Calculated properties

| Compound | Space group | System | Method | Remark | Mean atomic volume [Å³/atom] | expt. |
|---|---|---|---|---|---|---|
| Sr2TiMnO6 | No. 123 | - | GGA-PBEsol | not the ground state | 11.3 | - |
| CrNiAs | P-62m | -1.2% biaxial strain in the (0001) plane | GGA-PBE | - | 13.3 | unstrained CrNiAs (P-62m): volume 13.09 Å³/atom (diffraction) |